Q: What does rSCAN give for cubic SrTiO3 (Pm-3m) (remark: doubtful)?
A: The directional harmonic mean hole mass ⟨1/m_h*⟩⁻¹ is 1.158 m₀.

Experiment gives InP (F-43m) a volume of 25.27 Å³/atom (diffraction).
Q: What does PBE+D3 give for InP (R-3m)?
A: The V/N is 26.3 Å3/atom.

Q: What does PET-OMat-S (machine-learned potential) give for Ba2MnMoSe6 (I4/m) (remark: not the ground state)?
A: The VRH shear modulus G is 16.67 GPa, the VRH Young's modulus is 44.42 GPa, the C11 is 99.73 GPa, the C12 is 23.64 GPa, the C13 is 29.46 GPa and the C33 is 50.39 GPa.

Q: What does PBE give for CuGaBTe4 (I-4) (under uniaxial strain of -3% in the [001] direction, other dimensions fixed)?
A: The calculated band gap E_g is 0.00 eV.